{"formula": "TiRuSi", "sg": "Pnma, orthorhombic", "case": "[010] axis strained uniaxially by -2%", "xc": "r2SCAN", "mean atomic volume [Å³/atom]": 14.3, "measured": "unstrained TiRuSi (Ima2): volume = 14.16 Å³/atom (diffraction)"}
{"formula": "Na₃BrI₂", "sg": "Cm, monoclinic", "xc": "PBEsol", "mean atomic volume [Å³/atom]": 40.4}
{"formula": "BaNb₃O₈", "sg": "C2/m, monoclinic", "xc": "r2SCAN", "average distance from the Nb site to the atoms in its nearest-neighbour shell [Å]": 1.925}
{"formula": "Hf₂SnS₄Te₂", "sg": "P3m1, trigonal", "xc": "r2SCAN+D3(BJ)", "mass per unit volume [g/cm^3]": 6.255, "mean nearest-neighbour distance [Å]": 2.634, "unit cell dimension a [Å]": 3.748, "c-axis lattice parameter [Å]": 18.75, "⟨d_NN⟩ (Sn site, 3-fold coordination) [Å]": 2.601}
{"formula": "Sc₂VAlO₆", "sg": "R3, rhombohedral", "xc": "mBEEF", "density of states within about 0.2 eV of the Fermi energy [states/eV per atom]": 0.631, "spin polarization near E_F [%]": 100, "maximum site-projected spin moment [μB]": 1.899}
{"formula": "Mn₂FePtNi₂", "sg": "P4mm, tetragonal", "xc": "r2SCAN", "formation enthalpy [eV atom⁻¹]": -0.30}
{"formula": "CdCu₂I₄", "sg": "I4̄2m, tetragonal", "xc": "PBEsol", "remark": "without LO-TO splitting", "ω_max(Γ) [1/cm]": 150}
{"formula": "PdNiSi", "sg": "P4/nmm, tetragonal", "xc": "HSE06", "formation enthalpy [eV atom⁻¹]": -0.77}
{"formula": "Hf₅Pd₃", "sg": "P4/mmm, tetragonal", "xc": "BEEF-vdW", "mean atomic volume [Å³/atom]": 19.4}
{"formula": "C₁₆H₂₂S₈", "sg": "P1̄, triclinic", "xc": "r2SCAN+D3(BJ)", "mean atomic volume [Å³/atom]": 11.7}
{"formula": "La3Mg4Y", "sg": "P4/mmm", "xc": "SevenNet-l3i5 (machine-learned potential)", "C44 [GPa]": 20.57, "Poisson's ratio (Voigt–Reuss–Hill average)": 0.376}
{"formula": "ordered In₀.₅Ga₀.₅P₀.₇₅As₀.₂₅", "sg": "Pm, monoclinic", "case": "(001)-plane biaxial strain: +0.75%", "xc": "optB88-vdW", "mean atomic volume [Å³/atom]": 25.2}
{"formula": "Zn₂In₂N₂SO", "sg": "Pm, monoclinic", "xc": "LDA", "remark": "doubtful: it includes the strain energy of another functional's geometry", "formation enthalpy [eV atom⁻¹]": -0.62}
{"formula": "CoIr₂Ge₄", "sg": "C2/m, monoclinic", "xc": "MACE-MPA-0 (machine-learned potential)", "lowest Γ-point phonon frequency excluding acoustic modes (imaginary reported as negative) [1/cm]": 76.28}
{"formula": "scandium dioxide (ScO₂)", "sg": "I4₁/amd, tetragonal", "xc": "HISS", "mean atomic volume [Å³/atom]": 13.8}
{"formula": "Mg₄RhCu₂Ag", "sg": "R3̄m, rhombohedral", "xc": "optB88-vdW", "density of states within about 0.2 eV of the Fermi energy [states/eV per atom]": 0.357}